Calculated properties

When Ba2B10O17 [P-1, #2] is calculated with r2SCAN, the lattice constant a is 6.741 Å, the lattice constant b is 9.940 Å, the lattice constant c is 10.134 Å, the cell angle β is 82.77 degrees and the cell angle γ is 72.96 degrees.

We ran LAK on InF3 [R-3c, #167] (on the r2SCAN structure) and found that its calculated least direct gap is 5.29 eV. In the lab, it shows a band gap of 8.2 eV.

We ran PET-MAD (a learned potential that was trained on r²SCAN), at its own relaxed structure and not DFT's on CrB-type ScSi and found that its formation energy is -0.87 eV/atom.

When LaTe3 [Cmcm, #63] is calculated with r²SCAN+rVV10, corrected for spin-orbit coupling, the formation energy is -1.25 eV/atom.

We ran r²SCANh on Bi2Sr2O5 [Pnma, #62] and found that its calculated band gap is 3.28 eV.

We ran r²SCAN+rVV10 on Co2VGa [Fm-3m] and found that its lattice constant a is 5.701 Å. When it is measured, a = 5.779 Å (Heusler).

We ran r²SCANh on Na2MnGe2Se6 [I4/mcm] and found that its formation energy is -0.80 eV/atom.

When NaCaB5O6(OH)6·5H2O [P-1] is calculated with r²SCAN+rVV10, the lattice constant a is 6.563 Å, the lattice constant b is 8.670 Å, the lattice constant c is 12.661 Å, the cell angle α is 105.46 degrees, the cell angle β is 90.37 degrees and the cell angle γ is 108.47 degrees.

We ran DD-RSH-CAM with spin-orbit coupling on CaTa4O11 [P6322] (on the r2SCAN structure) and found that its calculated band gap is 6.10 eV. As measured, CaTa4O11 (P6322) has a band gap of 4.4 eV (powder).

We ran HSEsol on scheelite-type SrMoO4 [I41/a] (remark: without LO-TO splitting) and found that its highest zone-center phonon frequency is 943 cm-1. When SrMoO4 (I41/a) is measured, the highest zone-centre phonon is 887 cm⁻¹ (powder, Raman).

When AlCaLiF6 [P-31c, #163] is calculated with optB86b-vdW, the lattice constant a is 5.025 Å and the lattice constant c is 9.635 Å. Experiment gives AlCaLiF6 (P-31c) a = 5.008, c = 9.643 Å.

We ran B3LYP on Sr2CuO2Cl2 [I4/mmm] and found that its electronic permittivity is 3.80. As measured, Sr2CuO2Cl2 (I4/mmm) has an electronic permittivity of 3.8 (quoted experimental value).

We ran PBE on 2H-MoSe2 and found that its isotropic shear modulus is 15.0 GPa, its isotropic Young's modulus is 36.3 GPa, its isotropic Poisson's ratio is 0.210, its elastic constant C11 is 144 GPa, its elastic constant C12 is 33.2 GPa and its elastic constant C13 is 0.7 GPa. In experiments on MoSe2 (P63/mmc), the C11 is 191 GPa (single crystal, micro-Brillouin light scattering) and the C12 is 49 GPa (single crystal, micro-Brillouin light scattering).

When fangite (Tl3AsS4) is calculated with r²SCAN-L, the formation energy is -0.40 eV/atom.

We ran PBEsol, harmonic, on the crystal relaxed again in that on cubic Mg2Si (remark: without LO-TO splitting) and found that its highest zone-center phonon frequency is 281 cm-1. As measured, it has a highest zone-centre phonon of 267 cm⁻¹ (at 300 K).

When inverse Heusler CoFe2Si [F-43m, #216] is calculated with revPBE, the net magnetic moment is 1.25 μB/atom. When it is measured, the saturation moment per atom is 1.248 μB (inverse Heusler Xa (Hg2CuTi type)).

When In2Na2SiS6 [Cc, #9] is calculated with BLYP, the volume is 27.7 Å³/atom. Experiment gives In2Na2SiS6 (Cc) a volume of 24.43 Å³/atom (293 K, diffraction).

We ran PBE+D3 on MoCeO4Cl [Pc, #7] and found that its lattice constant a is 9.630 Å, its lattice constant b is 5.865 Å, its lattice constant c is 7.628 Å and its cell angle β is 90.13 degrees.

When Ca2Ge [Pnma, #62] (on the r2SCAN structure) is calculated with CAM-B3LYP, the calculated least direct gap is 3.03 eV.

We ran r²SCAN0 on Sc3CrO6 [R-3] and found that its lattice constant a is 8.731 Å and its lattice constant c is 10.185 Å. In the lab, it shows a = 8.82, c = 10.22 Å.

We ran LDA on Zn2Te3O8 [C2/c, #15] (remark: of the electrons alone, at long wavelengths) and found that its refractive index is 2.16 and its birefringence is 0.263.

We ran HSE06 on chalcopyrite CdGeP2 [I-42d] (on the r2SCAN structure) (remark: on the structure from r²SCAN, of the electrons alone, at long wavelengths) and found that its refractive index is 3.14 and its birefringence is 0.0131. In experiments on it, the refractive index is 3.15 (chalcopyrite, at 10600 nm) and the size of the birefringence is 0.0135 (at 2100 nm, optically positive, prism).

When WMnO4 [P2/c, #13] is calculated with RPBE (remark: without LO-TO splitting), the highest zone-center phonon frequency is 799 cm-1. Experimentally, it has a highest zone-centre phonon of 885 cm⁻¹ (wolframite, 298 K, highest Raman-active mode, Ag; infrared modes not listed, Raman spectroscopy).

We ran rVV10 on CsGdCdSe3 [Cmcm] and found that its spin moment of Gd is 6.88 μB.